Compound; Symmetry; Case; Method; Remark; Result; expt.
HgK₂SeTe; No. 11; antimony atom occupying a selenium lattice site, 1 out of 6; HSE06 hybrid DFT; -; "calculated widest DOS gap near the Fermi level E_F 1.295 eV; calculated gap between the highest occupied and lowest unoccupied levels 1.295 eV; total spin moment per cell 1 μ_B; largest local magnetic moment (spin contribution) 0.371 μ_B"; -
CaNaClBr₂; No. 63; iodine atom occupying a bromine lattice site, 1 out of 12; SCAN0; -; "calculated widest DOS gap near the Fermi level E_F 6.172 eV; calculated gap between the highest occupied and lowest unoccupied levels 6.172 eV"; -
H3Fe2O3Cl; R-3m; -; HSE06 hybrid DFT; doubtful; calculated widest DOS gap near the Fermi level E_F 3.053 eV; -
GaIn₆P₄As₃; No. 8; neutral missing arsenic atom (next to 1 Ga and 3 In), 42-atom host supercell; HSE06 hybrid DFT; -; "calculated widest DOS gap near the Fermi level E_F 0.433 eV; calculated gap between the highest occupied and lowest unoccupied levels 0.000 eV"; -
In₇P₆As; No. 160; sulfur atom occupying a phosphorus lattice site (site 6 of 6), 5.56% S-doped; r2SCAN meta-GGA; -; "calculated widest DOS gap near the Fermi level E_F 0.440 eV; calculated gap between the highest occupied and lowest unoccupied levels 0.000 eV"; -
HfPt2O6; P-31m; neutral Hf interstitial, 27-atom cell; r²SCANh; doubtful; calculated widest DOS gap near the Fermi level E_F 0.812 eV; -
Sr₂H₂BrI; No. 99; -; HISS; -; "calculated widest DOS gap near the Fermi level E_F 4.976 eV; calculated gap between the highest occupied and lowest unoccupied levels 4.976 eV"; -
Al₃Ga₂N₅; No. 160; neutral missing nitrogen atom (site 1 of 5), 40-atom host supercell; optB88-vdW; -; "calculated widest DOS gap near the Fermi level E_F 1.763 eV; calculated gap between the highest occupied and lowest unoccupied levels 0.000 eV"; Al3Ga2N5 (alloy, P63mc): band gap = 5.0 eV (film, 10 K, band-edge photoluminescence peak)
wolframite-type NbInO₄; -; copper atom occupying an indium lattice site, 25% Cu-doped; LDA+U; -; "calculated widest DOS gap near the Fermi level E_F 2.249 eV; calculated gap between the highest occupied and lowest unoccupied levels 0.511 eV"; -
AlIn₂Sc₃N₆; No. 25; -; DD-PBE0; -; "calculated widest DOS gap near the Fermi level E_F 2.197 eV; calculated gap between the highest occupied and lowest unoccupied levels 2.197 eV"; -
Ga₃In₃B₂As₈; No. 6; -; B3LYP; -; "calculated widest DOS gap near the Fermi level E_F 0.635 eV; calculated gap between the highest occupied and lowest unoccupied levels 0.635 eV"; -
Zn₂HgMg₃Te₆; No. 156; -; RS-DDH; -; "calculated widest DOS gap near the Fermi level E_F 1.615 eV; calculated gap between the highest occupied and lowest unoccupied levels 1.615 eV"; -
SrCa2PbTe4; P2/m; -; HSE12s; -; "calculated widest DOS gap near the Fermi level E_F 2.642 eV; calculated gap between the highest occupied and lowest unoccupied levels 2.642 eV"; -
CoY₂S₂Te₂O₁₄; No. 2; -; HSE12s; -; "calculated widest DOS gap near the Fermi level E_F 5.408 eV; calculated gap between the highest occupied and lowest unoccupied levels 5.408 eV; largest local magnetic moment (spin contribution) 2.741 μ_B"; -
CrYO₄F; No. 12; -; HSE06 hybrid DFT; -; "calculated widest DOS gap near the Fermi level E_F 3.927 eV; calculated gap between the highest occupied and lowest unoccupied levels 3.927 eV"; -
HgBeS₂; No. 115; gallium atom occupying a beryllium lattice site, 1 out of 8; DFT-LDA; -; "calculated widest DOS gap near the Fermi level E_F 0.826 eV; calculated gap between the highest occupied and lowest unoccupied levels 0.000 eV"; -
Pd₁₀Na₂₀S₁₉O; No. 8; -; HSE12; -; "calculated widest DOS gap near the Fermi level E_F 2.468 eV; calculated gap between the highest occupied and lowest unoccupied levels 2.468 eV"; -
Ge₅Si₇; No. 25; -; LC-ωPBE; -; "calculated widest DOS gap near the Fermi level E_F 4.985 eV; calculated gap between the highest occupied and lowest unoccupied levels 4.985 eV"; -
MgSO4; I-4; V substituting for S, 1 in 4; DFT (PBEsol); -; "calculated widest DOS gap near the Fermi level E_F 4.053 eV; calculated gap between the highest occupied and lowest unoccupied levels 0.000 eV"; -
In3Ga2Al2As7; P1; -; HSE06 hybrid DFT; -; "calculated widest DOS gap near the Fermi level E_F 1.194 eV; calculated gap between the highest occupied and lowest unoccupied levels 1.194 eV"; -
Ga₂BaSe₄; No. 66; phosphorus atom occupying a selenium lattice site (site 1 of 2), 1 out of 16; HSE06 hybrid DFT; -; "calculated widest DOS gap near the Fermi level E_F 1.081 eV; calculated gap between the highest occupied and lowest unoccupied levels 1.013 eV; total spin moment per cell 1 μ_B; largest local magnetic moment (spin contribution) 0.341 μ_B"; -
hexagonal InGaO3; P63/mmc; Co substituting for Ga, 1 in 8; HSE06 hybrid DFT; doubtful: the run may have ended in a false, metastable or unconverged electronic or spin state; "calculated widest DOS gap near the Fermi level E_F 2.409 eV; calculated gap between the highest occupied and lowest unoccupied levels 2.409 eV; total spin moment per cell 2 μ_B; largest local magnetic moment (spin contribution) 1.891 μ_B"; undoped InGaO3 (β-Ga2O3 type, C2/m): band gap = 3.3 eV (approximate)
ZnAg₂SiO₄; No. 7; ruthenium atom occupying a silver lattice site (site 2 of 2), 12.5% Ru-doped; HSE06 hybrid DFT; -; "calculated widest DOS gap near the Fermi level E_F 0.574 eV; calculated gap between the highest occupied and lowest unoccupied levels 0.357 eV; total spin moment per cell 3.001 μ_B; largest local magnetic moment (spin contribution) 2.463 μ_B"; -
stannite-type SnCdCu₂Te₄; -; -; SG4; -; "calculated widest DOS gap near the Fermi level E_F 0.303 eV; calculated gap between the highest occupied and lowest unoccupied levels 0.000 eV"; -